Calculated properties

Sc2S (space group P-3m1, no. 164), uniaxially strained by +2.4% along [1-100]
functional: r²SCAN
calculated VBM–CBM gap: 0.0 eV

Mg2Bi3As (space group C2, no. 5)
functional: WC
calculated VBM–CBM gap: 0.2 eV

fergusonite YNbO4 (space group C2/c)
functional: GW (G0W0 from r2SCAN)
calculated VBM–CBM gap: 5.5 eV
experiment: band gap 4.55 eV (monoclinic fergusonite, powder, UV-vis diffuse reflectance)

Rb3LuBr4Cl2 (space group P-1, no. 2)
functional: HSE06
calculated VBM–CBM gap: 5.6 eV